Simulation summary

We ran DFT (PBE) on ordered Sn0.5Ge0.5Te (Cm) and found that its theoretical lowest direct bandgap is 0.263 eV. We ran B3LYP on GaAlPSb (R3m) (+1% biaxial strain in the (0001) plane) and found that its theoretical lowest direct bandgap is 1.319 eV. We ran DFT (PBE) on Sn3SeTe2 (P-3m1) (+1.2% biaxial strain in the (0001) plane) and found that its strain energy is 1.897 meV/atom and its average in-plane stress (tensile positive) is 0.770 GPa. We ran DFT (PBEsol) on TiTaRu2 (P4/mmm) (remark: without LO-TO splitting) and found that its highest Γ-point phonon frequency is 274 cm-1. Measurements on unstrained SnO (P4/nmm) find a volume of 17.48 Å³/atom (diffraction). When SnO (Pmn2_1) (uniaxial [001] strain of -0.5%) is calculated with PET-OMat-S+D3(BJ) (machine-learned potential), the mean atomic volume is 18 Å^3/atom. When Na2S (P6_3/mmc) (at p = 2 GPa) is calculated with WC, the me* is 0.24 m0. When CsLi2CuS2 (P-6m2) is calculated with DFT (PBEsol), the D(E) averaged from about 0.2 eV below to about 0.2 eV above EF is 0.180 states/eV per atom. When MgSnN2 (alloy, Fm-3m) is measured, the band gap is 2.3 eV. When MgSnN2 (R3m) is calculated with DFT (r2SCAN) (remark: doubtful: the gap is so narrow that the bands may be crossed or inverted), the theoretical lowest direct bandgap is 0.020 eV. When Sn2CGe (Pm) (at p = 6 GPa) is calculated with DFT (PBEsol) (remark: doubtful), the D(E) averaged from about 0.2 eV below to about 0.2 eV above EF is 0.377 states/eV per atom. Measurements on TiO2 (I41/amd) find a band gap of 3.2 eV (anatase, bulk value). We ran DFT (PBEsol) on anatase TiO2 (I4_1/amd) and found that its theoretical VBM–CBM gap is 2.1 eV. We ran DFT (PBEsol) on ordered Al0.5In0.5P (P3m1) (same cell size and shape as AlInAs2) and found that its average nearest-neighbor distance is 2.494 Å and its P-site bond distance averaged over the first neighbor shell is 2.590 Å. When Nb4VSe8 (P6_3/mmc) (at p = 4 GPa) is calculated with DFT (PBEsol), the theoretical VBM–CBM gap is 0.0 eV. When Fe4Co3Pt (Cmmm) (+2% uniaxial strain along [010]) is calculated with DFT (PBEsol), the D(E) averaged from about 0.2 eV below to about 0.2 eV above EF is 0.916 states/eV per atom, the near-EF spin polarization is -63.65 %, the largest single-site spin moment (m_max) is 2.740 μ_B, the strain energy is 1.974 meV/atom and the σ_uniaxial (tensile > 0) is 2.309 GPa. When CuMnO2 (C2/m) is measured, a = 5.592, b = 2.883, c = 5.892 Å (on the paper's own axes). When unstrained CuMnO2 (crednerite, C2/m) is measured, the density is 5.3 g/cm³. When CuMnO2 (C2/m) (-1.5% uniaxial strain along [010]) is calculated with DFT (PBEsol), the lattice constant a is 5.547 Å, the length of lattice vector b is 2.832 Å, the cell length c is 5.858 Å, the mass per unit volume is 5.584 g/cc, the average nearest-neighbor distance is 1.846 Å and the shortest bond length from O to its first coordination sphere is 1.821 Å. When PbRuO3Se (Amm2) is calculated with SevenNet-l3i5 (machine-learned potential) (remark: doubtful: it relaxed to a cell whose proportions differ from the given one's by over 8%), the minimum optical phonon frequency ω_min at the Γ point (imaginary modes negative) is -60.33 cm-1. We ran PET-OMat-S+D3(BJ) (machine-learned potential) on In2S3 (R-3m) (+1.5% biaxial strain in the (0001) plane, other dimensions held) and found that its minimum optical phonon frequency ω_min at the Γ point (imaginary modes negative) is -98.54 cm-1. When Ti2SiO (Cmmm) is calculated with DFT (PBE), the ΔHf is -1.2 eV/atom. When WReSe4 (Cm) (under biaxial strain of +1.6% in the (100) plane, other dimensions fixed) is calculated with PBE+D3(BJ), the D(E) averaged from about 0.2 eV below to about 0.2 eV above EF is 0.422 states/eV per atom, the strain energy is 5.852 meV/atom and the average in-plane stress (tensile positive) is 2.785 GPa. When Mg2GeSiN4 (Pc) (under +4.5% shear between [100] and [010]) is calculated with DFT (r2SCAN), the average nearest-neighbor distance is 1.838 Å, the shortest bond length from Ge to its first coordination sphere is 1.838 Å and the distance from Ge to its farthest first-shell neighbor is 1.878 Å. In the lab, unstrained PbS (cubic, Fm-3m) shows a band gap of 0.41 eV (298 K). When PbS (Cmcm) (same cell size and shape as SnS) is calculated with rev-vdW-DF2, the theoretical VBM–CBM gap is 0.8 eV. Experimentally, BP (zinc blende, F-43m) has a highest zone-centre phonon of 794 cm⁻¹ (300 K, Raman scattering). We ran DFT (LDA) on BP (Fmm2) (remark: without LO-TO splitting) and found that its highest Γ-point phonon frequency is 984 cm-1. When Sn2BiNbO6 (P4/mmm) is calculated with DFT (PBE), the mean atomic volume is 15 Å^3/atom. We ran DFT (PBEsol) on Co3Pd (Imm2) (spins alternating (100) planes) and found that its net magnetization is 0.0 Bohr magnetons per atom. When Sc2InAlN4 (Cmmm) is calculated with DFT (PBE), the orientationally averaged effective hole mass (harmonic average) is 0.291 m0, the Hill-averaged shear modulus GH is 133.2 GPa, the Young's modulus (Voigt–Reuss–Hill average) is 325.1 GPa, the Poisson's ratio (Voigt–Reuss–Hill average) is 0.220 and the polycrystalline longitudinal elastic wave velocity vl is 8.336 km/s. We ran DFT (PBE) on HLuO2 (Pmn2_1) and found that its mass per unit volume is 7.733 g/cc, its average nearest-neighbor distance is 1.473 Å, its lattice constant a is 3.420 Å, its length of lattice vector b is 4.819 Å, its cell length c is 5.420 Å and its mean distance between the lutetium site and the 6 closest atoms is 2.267 Å. When Ni3In2PBr (R3m) is calculated with PET-OMat-S (machine-learned potential), the bulk elastic modulus is 69 GPa. When NaO (P63/mmc) is calculated with DFT (PBE), the E − E(P-62m) is 593.4 meV/atom. When AuBS2 (I-42d) is calculated with PBE0@PBE, the theoretical lowest direct bandgap is 3.221 eV. We ran DFT (PBE) on ordered In0.25Al0.75N (Pm) (biaxially strained by +4.5% in the (001) plane) and found that its theoretical VBM–CBM gap is 1.8 eV. We ran HSE06@PBE on MgZnSn2O6 (R3) (biaxially strained by -2.4% in the (0001) plane) and found that its theoretical lowest direct bandgap is 4.073 eV. We ran DFT (PBEsol) on FeCoB (Fmmm) and found that its distance from Fe to its farthest first-shell neighbor is 2.656 Å. When CrRh3 (Pm-3m) is calculated with DFT (PBEsol), the mean atomic volume is 13 Å^3/atom.